First-principles data

TlBaInF6 in F-43m was studied in HSE, where its atomic volume equals 17.5 Å3/atom.
PbO (lead(II) oxide) in P213 was studied in HSE, where its calculated energy gap equals 3.07 eV. Measurements on PbO (α-PbO litharge, tetragonal, P4/nmm) find a band gap of 1.92 eV.
Within HSE, Li3Bi3Se2S4 in C2/m is found to have a calculated E_g (direct) of 1.36 eV.
AuSnAs in P213 was studied in r²SCAN+rVV10, where its ΔH_f equals -0.11 eV atom⁻¹.
Within r²SCAN+rVV10, LiSrN in P4/nmm is found to have a calculated E_g (direct) of 1.12 eV.
Within r²SCAN, Sb2Te3 (antimony(III) telluride) in P-3m1 (temperature: 600, carriers: holes, doping: 19) is found to have a valence-band deformation potential of 5.1 eV, a clamped-ion permittivity ε_∞ used for AMSET transport calculations of 26.4, a static dielectric constant used in AMSET of 108.3, an effective polar-mode energy E_po of 18 meV and a P-wave modulus (AMSET input) of 38 GPa.
TlCuHfS3 in Cmcm was studied in r²SCAN, where its high-frequency dielectric constant equals 9.01.
Within DD-RSH-CAM with spin-orbit coupling, KBeSb in P-6m2 is found to have a calculated energy gap of 1.36 eV.
Within r²SCAN+rVV10, SiClF2 in P21/c is found to have a calculated Kane parameter E_p for the transition across the lowest direct bandgap of 2.20 eV.
LiNbO3-type MgTiO3 in R3c (temperature: 600) was studied in Boltzmann equation in r²SCAN, where its lattice thermal conductivity (κ_xx + κ_yy + κ_zz)/3 at 600 K in r2SCAN equals 6.1 W m-1 K-1.
Within G0W0 with spin-orbit coupling, Ac3ScO6 in P21/c is found to have a calculated energy gap of 5.64 eV.
SbF3 (antimony trifluoride) in Ama2 was studied in r²SCAN, where its magnetic moment equals 0.00 μ_B/atom.
Within r²SCAN, Tl2CaO2 in P-3m1 is found to have a m_h* along the heaviest direction of 3.06 m_e, a density of states effective mass of holes m_dh of 8.28 m_e, a VB1–VB2 splitting at the VBM of 0.94 eV and a smallest energy separation to the next band among states near the valence band maximum of 0.34 eV.
LiLaSn2 in Cmcm was studied in r²SCAN, for the best-conducting or the mean polarisation (remark: above a zero of ε1 at 2.09 eV that is too damped to count), where its lowest plasmon energy (best-conducting or mean polarization) equals 12.89 eV.
Within r²SCAN+rVV10, BeV2O6 in I-42d is found to have a ΔH_f of -2.56 eV atom⁻¹.
BaPt2Al2 in P4/nmm was studied in GGA-PBEsol, where its ΔH_f equals -0.87 eV atom⁻¹.
delta-Ni5Ga3 was studied in r²SCAN, where its atomic volume equals 11.5 Å3/atom. Experiment gives Ni5Ga3 (Cmmm) a volume of 11.92 Å³/atom (diffraction).
Within HSE06+D3, SnICl in P21/c is found to have an atomic volume of 30.0 Å3/atom.
KInCl2 in Cmcm was studied in r²SCAN+rVV10, averaged at 300 K, where its mean hole effective mass m_h* equals 0.38 m_e.
NiMnIn2O6 in P21/c was studied in r²SCAN+U, where its mass per unit volume equals 7.00 g cm⁻³ and its decomposition energy ΔE_d (compound minus competing phases) equals 43 meV atom⁻¹.
Within r²SCAN+rVV10, BaCuGe in P63/mmc is found to have a magnetic moment of 0.00 μ_B/atom.
TiBeH in P4/nmm was studied in r²SCAN, where its ΔH_f equals -0.24 eV atom⁻¹.
Within r²SCAN+U, AlWO4 in C2/m is found to have an atomic volume of 9.9 Å3/atom. Experiment gives it a volume of 9.78 Å³/atom (diffraction).
Within r²SCAN+rVV10, Cs3HgH4Cl in I4/mcm is found to have a magnetic moment of 0.00 μ_B/atom.
Pt4SiH2 in I4/mmm (element: H) was studied in a learned potential, harmonic, on a structure that the potential relaxed and DFT didn't, where its wavenumber of the lowest-lying q = 0 optical phonon computed with an ML potential (negative for an unstable mode) equals 73 cm⁻¹, its highest Γ-point phonon frequency without LO-TO splitting (machine-learning potential) equals 702 cm⁻¹, its phonon ω_min over cell-doubling q (ML potential, < 0 if imaginary) equals 13 cm⁻¹, its most negative phonon frequency (MLIP, 0 if no imaginary modes) equals 0 cm⁻¹, its phonon ω_max (MLIP) equals 709 cm⁻¹ and its average phonon frequency from a machine-learning interatomic potential equals 273 cm⁻¹.
In2Se3 in Cc (temperature: 300) was studied in Boltzmann equation in PET-MAD, on a structure that the potential relaxed and DFT didn't, where its isotropic average of the lattice thermal conductivity κ_l at 300 K from MLP-based BTE calculations equals 1.47 W m-1 K-1, its largest principal value of the lattice thermal conductivity tensor at 300 K (machine learning interatomic potential, phonon BTE) equals 2.05 W m-1 K-1, its Boltzmann-transport lattice thermal conductivity κ_l along the poorest-conducting direction at 300 K from a machine-learned force field equals 1.03 W m-1 K-1, its ratio of κ_L along the most conductive direction to that along the least conductive at 300 K (Boltzmann transport, ML interatomic potential) equals 2.00, its mean lattice contribution to the thermal conductivity at 300 K with all elements monoisotopic (Boltzmann equation, machine-learnt potential) equals 1.47 W m-1 K-1 and its average phonon linewidth-to-frequency ratio at 300 K from the Boltzmann transport equation with a machine-learned interatomic potential equals 3.4 %. In experiments on In2Se3 (α), the thermal conductivity is 1.05 W/(m K) (300 K).
Cs2TlAgBr6 in Fm-3m was studied in optB86b-vdW, where its magnetic moment equals 0.00 μ_B/atom.
K6PdTe2 in Immm was studied in derived from perturbation theory for the dielectric response (r²SCAN), where its largest principal refractive index equals 2.03 and its mean Born dynamical charge on Pd equals -1.40 e.
Within r²SCAN, Lu3GaZr2F20 in P1 is found to have a calculated energy gap of 6.25 eV.
Zn(HSO4)2 (zinc hydrogen sulfate) in P21/c was studied in r²SCAN, where its ΔH_f equals -1.38 eV atom⁻¹.
HfTiRe in I4mm was studied in r²SCAN, where its atomic volume equals 17.7 Å3/atom.
V3Al2 in I4/mmm was studied in r²SCAN, where its largest site-resolved magnetic moment equals 1.97 μB, its magnetisation μ_0M equals 0.00 T, its magnitude of the spin polarization at the Fermi level equals 0.0 % and its energetic preference for ferromagnetism over the lowest-lying alternative ordering equals -48.4 meV per magnetic atom.